Simulation summary

DFT (PBE) run on InAlO3 (C2/m), (100) surface, 6.4 Å film finished: surface formation energy = 0.35 J/m²
PBE+D3(BJ) run on tellurium-I finished: calculated HOMO-LUMO energy gap ΔEHL = 0.021 eV
PET-OMat-S (machine-learned potential) run on ordered Ta0.5Nb0.5P2 (0 1 0) (Cm, No. 8), film 4.9 angstroms in thickness finished: surface formation energy = 1.72 J/m²
DFT (PBEsol) run on AgLi3 (P63/mmc, No. 194), Cu dopant on a Li site, 1 of 18 replaced finished: substitutional energy = 0.22 eV
PBE+D4 run on aluminum trichloride (C2/m, No. 12), 2D slab, 2L finished: CBM depth below vacuum = 2.65 eV
DFT (PBEsol) run on Si2GeO6 (C2, No. 5) finished: electron effective mass m* = 0.52 m_e
HSE06@PBE run on Sn2SSe (Pmc21), sheet, 4 layers finished: calculated min. direct gap = 1.387 eV
r2SCAN+rVV10 run on barium yttrium niobate (Fm-3m, No. 225) finished: calculated energy band gap = 3.54 eV; vs experiment: band gap 3.8 eV (powder, diffuse reflectance)
optB88-vdW run on HfZrN2I2 (R3m), sheet, 1 layer finished: calculated energy band gap = 0.82 eV
DFT (PBE) run on marcasite iron disulphide (0 1 0) (Pnnm, No. 58), film 5.4 angstroms in thickness (remark: doubtful) finished: calculated energy band gap = 0.25 eV
DFT (PBEsol) run on NiRuSi4 (1 0 1) (P4/mmm, No. 123), film 6.4 angstroms in thickness finished: average DOS within approximately ±0.2 eV of the Fermi level = 0.419 states/eV per atom
PBE+D3(BJ) run on GeSSe (P3m1, No. 156), 2D slab, 2L finished: mean NN distance = 2.480 Å, thickness between the outermost atoms = 8.734 Å, average layer-to-layer distance = 5.828 Å